DFT results

rhombohedral PdAu2Sn4 (R-3m) by PBEsol → lowest optical phonon at the zone centre (negative if imaginary) 27.78 cm⁻¹
orthorhombic Ni3Pd3In2Sn4 (Imm2) by r²SCAN+rVV10 → formation energy -0.36 eV per atom
hexagonal V4GaSiC2 (P-6m2) by HSE06 → formation energy -0.66 eV per atom
rhombohedral CdAlSbTe (R3m) by PET-OMAD-S (machine-learned potential) → mean lattice thermal conductivity at 300 K 7.459 W/(m K), lattice thermal conductivity across the c axis at 300 K 7.957 W/(m K), lattice thermal conductivity along the c axis at 300 K 6.463 W/(m K), mean lattice thermal conductivity at 300 K with a single isotope of each element 7.601 W/(m K)
LaPtAu2 (I4/mmm) by r²SCAN+SOC → formation energy -0.68 eV per atom
CoAsO4 (C2/m), at 6 GPa by r²SCAN+D3(BJ) (remark: without LO-TO splitting) → highest zone-center phonon frequency 708 cm⁻¹
Ti2Cu2Si2AsP (P4mm) by HISS+SOC → calculated band gap 0.00 eV
hexagonal Ca2Zn2SiGe (P-6m2) by PET-OMAD-S (machine-learned potential) → elastic constant C44 38.83 GPa, Poisson's ratio (Hill average) 0.187, longitudinal speed of sound in a polycrystal 5.161 km/s, transverse speed of sound in a polycrystal 3.203 km/s, elastic Debye temperature 383.2 K
tetragonal CdP2 (I4122) by PBEsol → mean lattice thermal conductivity at 300 K 5.124 W/(m K), lattice thermal conductivity across the c axis at 300 K 4.148 W/(m K), lattice thermal conductivity along the c axis at 300 K 7.078 W/(m K), mean lattice thermal conductivity at 300 K with a single isotope of each element 5.205 W/(m K) [observed: CdP2 (P43212): thermal conductivity = 15 W/(m K) (single crystal, 300 K)]
hexagonal Y3NiAl5 (P-62m) by SevenNet-0 (machine-learned potential) → formation energy -0.55 eV per atom
orthorhombic ZrRuCuZn (Pmmm) by SevenNet-l3i5 (machine-learned potential) (remark: doubtful: it relaxed to a cell whose proportions differ from the given one's by over 8%) → bulk modulus 146 GPa
tetragonal Ba3Zn (P4/mmm) by PET-MAD-S 1.6 (machine-learned potential) → highest zone-centre vibration of the computed cell 97.40 cm⁻¹
GaAl3PAs3 (R3m) by PBEsol → volume 22.2 Å³ per atom
tetragonal La5LuIn2N2 (I4/mmm) by WC → density of states within about 0.2 eV of the Fermi level 0.541 states/eV per atom
trigonal BaMg5P4 (P-3m1), uniaxial [1-100] strain of +1.5% by PBEsol → lowest optical phonon at the zone centre (negative if imaginary) 73.32 cm⁻¹, mean electronic relative permittivity 9.193, long-wavelength refractive index (mean over directions) 3.032
tetragonal CuGa3P2Se2 (P-4m2) by PBEsol → bulk modulus 78 GPa
rhombohedral MoV2S6 (R-3) by vdW-DF → volume 19.4 Å³ per atom
tetragonal MgCoGe (P4/nmm), under biaxial strain of +1.5% in the (001) plane, other dimensions fixed by PBEsol → density of states within about 0.2 eV of the Fermi level 0.683 states/eV per atom, energy relative to the unstrained cell 4.999 meV/atom, mean in-plane stress, positive in tension 3.212 GPa
orthorhombic Si2Te (Cmcm) by SCAN+rVV10 → volume 25.7 Å³ per atom
monoclinic BaSr2Ca2O5 (C2/m) by r2SCAN → lowest optical phonon at the zone centre (negative if imaginary) 72.35 cm⁻¹, mean electronic relative permittivity 3.641, long-wavelength refractive index (mean over directions) 1.908
monoclinic TlZnInI2Br4 (C2) by PBEsol → formation energy -0.86 eV per atom
cubic CoN (F-43m), uniaxial strain ∥ [110]: -4.5%, transverse dimensions constant by LDA → density of states within about 0.2 eV of the Fermi level 0.652 states/eV per atom, mean Fermi velocity 5.239 10⁵ m/s, energy relative to the unstrained cell 23.26 meV/atom, uniaxial stress, positive in tension -18.92 GPa
MnFe2ZnN (P4/mmm), +2% biaxial strain in the (110) plane by r²SCAN+rVV10 → volume 11.6 Å³ per atom
orthorhombic RuAsP (Pmn21), biaxially strained by +1% in the (001) plane by HSE06 → calculated smallest direct gap 1.599 eV
TaIrRhZn (I-4m2) by LAK → density of states within about 0.2 eV of the Fermi level 0.261 states/eV per atom, mean Fermi velocity 7.516 10⁵ m/s
tetragonal WRu2Ir (P4/mmm) by WC → volume 14.1 Å³ per atom
tetragonal Nb8Hf (I4/mmm) by SCAN+rVV10 → volume 18.1 Å³ per atom
tetragonal IrPt3 (P4/mmm) by WC → calculated band gap 0.00 eV
monoclinic MoSTe (Cm), uniaxial [010] strain of +1.5% by rVV10 (remark: without LO-TO splitting) → highest zone-center phonon frequency 383 cm⁻¹
CuSc2O (R3m) by r2SCAN → density of states within about 0.2 eV of the Fermi level 0.666 states/eV per atom, mean Fermi velocity 2.338 10⁵ m/s
hexagonal Y3RhAl3Ge2 (P-62m) by PBEsol → volume 19.2 Å³ per atom
orthorhombic Ag2ZnSnS2Se2 (Fmm2) by PET-OMat-S (machine-learned potential) → shear modulus (Hill average) 16.95 GPa, Young's modulus (Hill average) 45.70 GPa, Poisson's ratio (Hill average) 0.348, longitudinal speed of sound in a polycrystal 3.777 km/s, transverse speed of sound in a polycrystal 1.823 km/s, elastic Debye temperature 207.8 K